DFT results

At the HSE06 hybrid DFT level, H8N2ClF in F-43m shows a calculated band gap E<sub>g</sub> of 7.09 eV. At the GGA-PBEsol level, TiZrN2 in C2/m (+1.6% uniaxial strain along [010]) shows a DOS within ~0.4 eV of E<sub>F</sub> of 0.387 states/eV per atom, a strain energy of 3.117 meV/atom and a uniaxial stress (tension positive) of 5.937 GPa. At the r2SCAN-L level, C14 TiCr<sub>2</sub> (-2.25% isotropic strain within the (10-10) plane) shows a DOS within ~0.4 eV of E<sub>F</sub> of 0.749 states/eV per atom. At the r2SCAN+rVV10 level, InGaAl4Se6 in Cm (+2.25% shear strain between [010] and [001]) shows a hole conductivity effective mass (directional harmonic mean) of 1.351 m_0. According to GGA-PBEsol, Fe<sub>3</sub>Pt in P2/m has a mean atomic volume of 12.6 Å³/atom. When Fe3Pt (Pm-3m) is measured, the volume is 14.49 Å³/atom (diffraction). At the r2SCAN+D3(BJ) level, PdHF6 in C2/m (remark: doubtful) shows a mean atomic volume of 11.5 Å³/atom. At the DFT-LDA level, C5H13Cl3N2Mg in P21 shows a CBM effective mass of 1.10 m_0. According to MACE-MPA-0 (machine-learned potential), FePd3Au in Cmcm has a mean atomic volume of 15.4 Å³/atom. At the EAM (force field) level, Ti<sub>3</sub>Co<sub>2</sub>Cu<sub>3</sub> in P-62m (remark: without LO-TO splitting) shows a highest phonon wavenumber at q = 0 (without LO–TO splitting) of 322 cm⁻¹. According to GGA-PBEsol, MgZn<sub>5</sub>Se<sub>2</sub>Te<sub>4</sub> in P3m1 ((0001) biaxial strain, ε<sub>∥</sub> = +2.4%, ε<sub>⊥</sub> = 0) has a CBM effective mass of 0.10 m_0. According to HSE06 hybrid DFT, V<sub>3</sub>NiN in Pm-3m (remark: doubtful: a missing or small moment may come from starting with too little spin, or none) has a DOS within ~0.2 eV of E<sub>F</sub> of 0.397 states/eV per atom, a G<sub>VRH</sub> of 62.57 GPa, a polycrystalline Young's modulus (Hill) of 173.8 GPa, a C11 of 376.0 GPa, a C12 of 203.8 GPa and a C44 of 50.43 GPa. At the r2SCAN meta-GGA level, Tl<sub>6</sub>WO<sub>12</sub> in R-3 (sheared by +6.75% between the [11-20] and [0001] axes) shows a median energy of optical excitations of 4.609 eV, a strain energy of 9.647 meV/atom and a τ<sub>shear</sub> of 3.346 GPa.